formula & symmetry & method & atomic volume [Å³/atom] & experiment \\
\hline
Ta$_2$PdS$_6$ & C2/m, no. 12 & r2SCAN+D3(BJ) & 19.4 & volume 19.25 Å³/atom (diffraction) \\
NbTi2Si2C5 & P3m1 & AM05 & 12.0 & - \\